Calculated properties

SnSi₅Ge₆ (C2, #5), biaxially strained by +2% in the (010) plane / GGA-PBEsol (remark: doubtful: the gap is so narrow that the bands may be crossed or inverted) / calculated band gap: 0.1 eV
ordered Ge₀.₅Si₀.₅O₂ (Cmmm, #65) / LDA (VWN) / calculated band gap: 2.6 eV
Al₃Ga₃NAs₅ (Pmm2, #25) / HSE06@PBE / calculated band gap: 1.1 eV
InSbSTe₂, nanosheet / HSEsol / calculated band gap: 0.9 eV
ReMo₂WS₈ (P3m1, #156), biaxially strained by +0.5% in the (0001) plane / PBE+D3(BJ) / calculated band gap: 0.0 eV
ordered W₀.₅Mo₀.₅SSe (P6̄m2, #187), +1.5% strain applied along the [11̄00] axis / LDA (VWN) / calculated band gap: 0.7 eV; vs observed: W0.5Mo0.5SSe (alloy, P63/mmc): optical gap = 1.74 eV (nanostructure, UV-Vis absorbance)
BiCuH₄ (Cmmm, #65), at p = 4 GPa / optB86b-vdW / calculated band gap: 0.0 eV
Y₂F₃Cl₃ (P6̄m2, #187) / r2SCAN+rVV10 / calculated band gap: 4.7 eV
In2ScAlN4 (Pm), on the lattice of In2GaAlN4 / r2SCAN+rVV10 / calculated band gap: 1.5 eV
GaAlO3 (Pmn21) / HSE06@PBE / calculated band gap: 4.3 eV; vs observed: GaAlO3 (alloy, R-3c): band gap = 6.45 eV (film, XPS energy-loss onset)
ordered SnS₀.₂₅Se₀.₂₅Te₁.₅ (Pm, #6), at the lattice parameters of Mo₄SSeTe₆ / GGA-PBE (remark: doubtful: the cells may differ in a second way, such as a distortion that only some of them made, so their differences needn't come from the stated change) / calculated band gap: 0.0 eV
Ga3PAs2 (P3m1), on the lattice of Al3PAs2 / GGA-PBE / calculated band gap: 0.6 eV
ordered Mg₀.₅Zn₀.₅O (P3m1, #156), biaxially strained by -1.5% in the (0001) plane / GGA-PBE / calculated band gap: 1.8 eV; vs observed: Mg0.5Zn0.5O (alloy): band gap = 4.5 eV (film, metastable solid solution)
Sc₂BeP₂S (P6̄m2, #187), at p = 1.5 GPa / GGA-PBE / calculated band gap: 0.3 eV
MnPb₂S₃ (C2/m, #12), biaxially strained by +0.8% in the (100) plane / GGA-PBEsol / calculated band gap: 0.0 eV
Ni₅Co₅HfCa (Cmm2, #35) / GGA-PBE / calculated band gap: 0.0 eV
ThCr2Si2-type Ni₂KSe₂, at p = 3 GPa / r²SCAN / calculated band gap: 0.0 eV; vs observed: Ni2KSe2 (I4/mmm) at ambient pressure: band gap = 0 eV (a metal, no gap)
ordered W₀.₅Mo₀.₅S₁.₅Te₀.₅ (P3m1, #156), biaxially strained by +3% in the (0001) plane / HSE (remark: doubtful: the step to a band edge, which was taken from another method's bands, may not hold here) / calculated band gap: 0.0 eV
AlCoTa (Cmmm, #65), at p = 4.5 GPa / GGA-PBE / calculated band gap: 0.0 eV
Mg₃Ca₃N₄ (P2/m, #10) / GGA-PBE / calculated band gap: 0.3 eV
wurtzite cuprous hydride / HSEsol / calculated band gap: 1.5 eV
CdGeAs₂ (cadmium germanium diarsenide) (R3m, #160), at p = 12 GPa / PBE+D3(BJ) / calculated band gap: 0.0 eV; vs observed: CdGeAs2 (chalcopyrite, I-42d) at ambient pressure: band gap = 0.54 eV
Pt₃CoSi₄ (Pm, #6), under biaxial strain of +1.5% in the (001) plane, other dimensions fixed / AM05 / calculated band gap: 0.0 eV
ReVS₄, nanosheet / HSE / calculated band gap: 1.7 eV
SnCuPF (P4/mmm), +3% shear strain between [001] and [100] / LAK / calculated band gap: 0.0 eV
ReMoV₂S₈, nanosheet, uniaxially strained in-plane by +1.5%, normal to a shortest lattice vector / r²SCAN / calculated band gap: 0.0 eV
GaTh (Cmcm, #63), at the lattice parameters of ThAl / GGA-PBEsol / calculated band gap: 0.0 eV
CuPt-ordered Ga₀.₅Al₀.₅As / GLLB-SC / calculated band gap: 1.3 eV
BiSb3Te6 (Cm) / PBE+D3(BJ) / calculated band gap: 0.0 eV; vs observed: BiSb3Te6 (alloy, R-3m): band gap = 0.17 eV (FTIR absorption edge)
MnBi2S4, sheet / HSE / calculated band gap: 1.9 eV
ZrSiN₂O (Cc, #9), at the lattice parameters of GeSiN₂O / GGA-PBEsol / calculated band gap: 3.2 eV
cubic perovskite cesium strontium trifluoride / HSEsol / calculated band gap: 8.5 eV